First-principles data

Within BLYP, a (100) slab of monoclinic Cu3KS2 in C2/m (film 6.6 angstroms in thickness) is found to have a vacuum work function of 2.8 eV.
Within PBEsol, the (100) surface of NaAlGe in P4/nmm (8.3 Å film) is found to have a vacuum work function of 3.3 eV.
Within RPBE, an ultrathin sheet of monoclinic V2Mo2Se3Te5 in Pm (2-layer) (remark: doubtful) is found to have a vacuum work function of 4.6 eV.
A (10-10) film of Ti (about 13 Å thick, with Ta for the outermost Ti) was studied in r2SCAN, where its vacuum work function equals 4.0 eV.
The (100) surface of Ru2NiAl3 in Cmmm (6.2 Å film) was studied in PBE, where its vacuum work function equals 4.9 eV.
Within PBE, a (110) slab of orthorhombic ordered NiGe0.5Si0.5 in Pmm2 (film 4.5 angstroms in thickness) is found to have a vacuum work function of 4.6 eV.
The (111) surface of Co in Fd-3m (13.2 Å film) was studied in PBEsol, where its vacuum work function equals 5.1 eV. Experimentally, Co (P63/mmc) has a work function of 4.97 eV (measured in UHV).
A (11-20) slab of InTi2C MAX phase (film 7.8 angstroms in thickness) was studied in PBEsol, where its vacuum work function equals 3.4 eV.
Within r2SCAN, the (001) surface of TaAs2 in C2/m (20.2 Å film) is found to have a vacuum work function of 5.1 eV.
A (100) slab of tetragonal Si3CGe2 in I-4m2 (film 5.4 angstroms in thickness) was studied in PBEsol, where its vacuum work function equals 5.0 eV.
The (110) surface of BeNi in Pm-3m (7.3 Å film) was studied in vdW-DF-cx, where its vacuum work function equals 5.2 eV.
A (100) slab of monoclinic ordered W0.5Mo0.5Si2 in C2/m (film 7.8 angstroms in thickness) was studied in PBEsol, where its vacuum work function equals 4.5 eV.
A (110)-cut slab of AlIr (about 11 Å thick, with platinum in place of the outermost aluminum) was studied in PBE, where its vacuum work function equals 5.6 eV.
The (110) surface of Ti2VN3 in I4/mmm (8.3 Å film) was studied in vdW-DF, where its vacuum work function equals 3.1 eV.
A (10-10) slab of hexagonal molybdenum mononitride in P6_3/mmc (film 12.3 angstroms in thickness) was studied in PBE, where its vacuum work function equals 4.5 eV. Measurements on MoN (phase not stated) find a work function of 5.33 eV (capacitor top electrode material).
A (100) slab of cubic palladium diselenide in Pa-3 (film 6.2 angstroms in thickness) was studied in PBEsol, where its vacuum work function equals 5.0 eV. When PdSe2 (puckered pentagonal layered, Pbca) is measured, the work function is 4.88 eV (film, 20 layers, Kelvin probe force microscopy).
Within PBEsol, a (010) slab of orthorhombic MoW2Ta in Cmm2 (film 9.0 angstroms in thickness) is found to have a vacuum work function of 4.8 eV.
The (010) surface of TaNbW2O8 in Cmm2 (7.0 Å film) was studied in r2SCAN, where its vacuum work function equals 5.0 eV.
Within PBEsol, neutral V(Ge) in a sheet of GST124 (cell size N_atoms = 28) (remark: doubtful) is found to have a vacuum work function of 4.7 eV.
The (100) surface of Ni3Fe in I4/mmm (7.0 Å film) was studied in r2SCAN, where its vacuum work function equals 4.7 eV.
Within r2SCAN, the (110) surface of NiRu in P4/mmm (7.2 Å film) is found to have a vacuum work function of 5.0 eV.
Within r2SCAN, the (11-20) surface of Ti3AlN4 in P3m1 (8.0 Å film) (remark: doubtful: the cell isn't fully relaxed) is found to have a vacuum work function of 3.4 eV.
A (010) slab of orthorhombic W3GeSi5 in Fmm2 (film 20.7 angstroms in thickness) was studied in PBEsol, where its vacuum work function equals 4.3 eV.
An ultrathin sheet of SnZrS2Se2 was studied in PBE (remark: doubtful), where its vacuum work function equals 6.0 eV.